Simulation summary

Task: estimate the PBE+U result for zinc-blende ZnSe.
Answer: average volume per atom 23.2 Å^3/atom
Experiment gives ZnSe (F-43m) a volume of 22.55 Å³/atom (diffraction).

Q: What does SevenNet-0 (machine-learned potential) give for ScYAl2As4 in I4/mmm (remark: without LO-TO splitting)?
A: The highest Γ-point phonon frequency is 220 cm^-1.

Task: estimate the DFT (PBEsol) result for CsCl-type MnRh.
Answer: net magnetic moment μ 2.02 μB per atom

Task: estimate the r2SCAN meta-GGA result for low cristobalite (silicon(IV) oxide) (remark: doubtful: it includes the strain energy of another functional's geometry).
Answer: total-energy difference E − E_P1 -45.24 meV/atom

Q: What does WC give for MnS2 in Fd-3m (+1.5% uniaxial strain along [111])?
A: The density of states within about 0.4 eV of the Fermi energy is 0.390 states/eV per atom, the spin polarization P close to the Fermi level is -10.51 % and the largest local spin magnetic moment μ_spin is 2.718 μ_B.
Measurements on unstrained MnS2 (Pa-3) find an ordered moment of 5 μB (for Mn, 4.2 K).

Q: What does EAM (force field) give for FeCoPtNi in Pmmm (-1% uniaxial strain along [010])?
A: The average volume per atom is 11.7 Å^3/atom.

Task: estimate the r2SCAN meta-GGA result for dolomite-type MgB2SnO6.
Answer: average volume per atom 9.6 Å^3/atom
As measured, it has a volume of 9.55 Å³/atom (diffraction).

Q: What does DFT (PBEsol) give for Lu2F3Cl3 in P-6m2?
A: The formation enthalpy is -2.78 eV atom⁻¹.